Simulation summary

We ran r²SCAN on Ni2MnIn (Fm-3m) (remark: without LO-TO splitting) and found that its highest-frequency Γ mode without LO–TO splitting is 227 cm-1.
When B2PN (P-4m2) is calculated with PET-OMAD-S (machine-learned potential) (remark: without LO-TO splitting), the highest-frequency Γ mode without LO–TO splitting is 908 cm-1.
Experimentally, unstrained BaS (Fm-3m) has a highest zone-centre phonon of 150 cm⁻¹ (infrared reflection TO mode). When barium monosulfide (No. 194) (+0.8% uniaxial strain parallel to [1-100]) is calculated with GGA-PBEsol (remark: without LO-TO splitting), the highest-frequency Γ mode without LO–TO splitting is 230 cm-1.
We ran GGA-PBE on B2 CoGa (No. 221) (+1% (110) biaxial strain) (remark: without LO-TO splitting) and found that its highest-frequency Γ mode without LO–TO splitting is 234 cm-1.
Experiment gives LiNbO3 (R-3) a highest zone-centre phonon of 738 cm⁻¹ (powder, Raman scattering). When ilmenite-type LiNbO3 (R-3) is calculated with GGA-PBEsol (remark: without LO-TO splitting), the highest-frequency Γ mode without LO–TO splitting is 775 cm-1.
We ran PET-OMAD-S (machine-learned potential) on B<sub>13</sub>Ge<sub>2</sub> (No. 166) (remark: without LO-TO splitting) and found that its highest-frequency Γ mode without LO–TO splitting is 956 cm-1.
When TiSi<sub>5</sub>C<sub>6</sub> (No. 156) is calculated with GGA-PBE (remark: without LO-TO splitting), the highest-frequency Γ mode without LO–TO splitting is 886 cm-1.
When CoNbSi2 (Pmmm) is calculated with PET-OMat-S (machine-learned potential) (remark: without LO-TO splitting), the highest-frequency Γ mode without LO–TO splitting is 390 cm-1.
When CdHgSTe (P3m1) (-0.8% biaxial strain in the (0001) plane) is calculated with GGA-PBEsol (remark: without LO-TO splitting), the highest-frequency Γ mode without LO–TO splitting is 258 cm-1.
When Cd<sub>2</sub>HgS<sub>3</sub> (No. 119) (+2% (001) biaxial strain) is calculated with GGA-PBEsol (remark: without LO-TO splitting), the highest-frequency Γ mode without LO–TO splitting is 272 cm-1.
In experiments on Ge0.25Si0.75 (diamond-type random alloy, Fd-3m), the highest zone-centre phonon is 502 cm⁻¹ (film, 300 K, Raman scattering). When ordered Ge<sub>0.25</sub>Si<sub>0.75</sub> (No. 10) is calculated with GFN1-xTB (tight binding) (remark: without LO-TO splitting), the highest-frequency Γ mode without LO–TO splitting is 443 cm-1.
Experimentally, unstrained Te (P3221) has a highest zone-centre phonon of 142 cm⁻¹ (Raman). When trigonal Te (P3121) (+2.25% shear strain between [1-100] and [11-20]) is calculated with DFT-LDA (remark: without LO-TO splitting), the highest-frequency Γ mode without LO–TO splitting is 126 cm-1.